- chalcopyrite SnCdSb$_{2}$: DFT-HSE06 volume 34.9 Å³/atom
- tetragonal WLu$_{2}$O$_{6}$ in I-42m: DFT-PBEsol volume 13.4 Å³/atom [observed: WLu2O6 (P2/c): volume = 11.96 Å³/atom (300 K, diffraction)]
- trigonal Ti$_{5}$S$_{2}$Se$_{6}$Te$_{2}$ in P3m1, +2% (0001) biaxial strain: r2SCAN+rVV10 volume 23.2 Å³/atom
- rhombohedral TiScP$_{2}$ in R-3m: DFT-HSE06 volume 16.7 Å³/atom
- Ni2CuPb in I4/mmm: PET-OMat-S (machine-learned potential) volume 14.1 Å³/atom
- Mg3Pd6Ag2Au in C2/m, +1.6% biaxial strain in the (001) plane: DFT-HSE06 volume 16.3 Å³/atom
- tetragonal Co$_{2}$LaB$_{2}$ in I4/mmm, at a pressure of 12 GPa: optB88-vdW volume 12.4 Å³/atom
- trigonal Ti$_{6}$O in P-31m: DFT (LDA) volume 14.4 Å³/atom [observed: volume = 15.43 Å³/atom (diffraction)]
- SeF6 in Im-3m, at 8 GPa: HSE06+D3 volume 12.3 Å³/atom
- Ca4Bi6O13 in Amm2: DFT-r2SCAN volume 16.3 Å³/atom
- L12 Ti3Al in Pm-3m: PET-OMAD-S (machine-learned potential) volume 16.1 Å³/atom [observed: Ti3Al (P63/mmc): volume = 16.72 Å³/atom (300 K, diffraction)]
- zinc blende GaN in F-43m, +2% (110) biaxial strain: Stillinger-Weber (force field) volume 11.8 Å³/atom [observed: unstrained GaN (P63mc): volume = 11.52 Å³/atom (diffraction)]